Computed values

Sr$_{2}$PdIn$_{2}$ in C2/m, no. 12 was studied in PET-MAD-S 1.6 (machine-learned potential), where its bulk modulus equals 38 GPa.

Mo$_{2}$Ga$_{2}$C in P6$_{3}$/mmc, no. 194 was studied in GGA-PBEsol, where its bulk modulus equals 169 GPa. Experiment gives it a bulk modulus of 139 GPa (synchrotron X-ray diffraction in a diamond anvil cell).

WMo$_{2}$Al$_{8}$ in C2/m, no. 12 was studied in GGA-PBEsol, where its bulk modulus equals 153 GPa.

Within GFN1-xTB (tight binding), In$_{3}$Ga$_{4}$P$_{7}$ in R3m, no. 160 is found to have a bulk modulus of 71 GPa.